{"formula": "orthorhombic Ir6Mn6Ta", "sg": "Cmmm", "xc": "DFT-r2SCAN", "volume [Å³ per atom]": 14.3}
{"formula": "hexagonal SnCdBa", "sg": "P-62m", "xc": "DFT-r2SCAN", "volume [Å³ per atom]": 32.5}
{"formula": "orthorhombic Ni4MnTh", "sg": "Pmma", "xc": "DFT-r2SCAN", "volume [Å³ per atom]": 14.5}
{"formula": "hexagonal Tl6Co2Mg3Rb", "sg": "P6/mmm", "xc": "DFT-r2SCAN", "volume [Å³ per atom]": 24.4}
{"formula": "tetragonal CdHg2F4", "sg": "P4/nmm", "xc": "DFT-r2SCAN", "volume [Å³ per atom]": 15.8}
{"formula": "rhombohedral GaAuFe6", "sg": "R-3m", "xc": "DFT-r2SCAN", "volume [Å³ per atom]": 13.0}
{"formula": "tetradymite-type Bi2TeSe2", "xc": "r2SCAN+rVV10", "volume [Å³ per atom]": 30.9, "experiment": "volume = 29.43 Å³/atom (diffraction)"}
{"formula": "orthorhombic PtCs2As2", "sg": "Cmcm", "xc": "DFT-PBE", "volume [Å³ per atom]": 34.3}